Ni3Cu3Sn2 [Pm] by PBE -> average volume per atom 13.7 Å³ per atom
wurtzite InP [P6_3mc] by r²SCAN -> average volume per atom 25.7 Å³ per atom [measured: InP (F-43m): volume = 25.03 Å³/atom (diffraction)]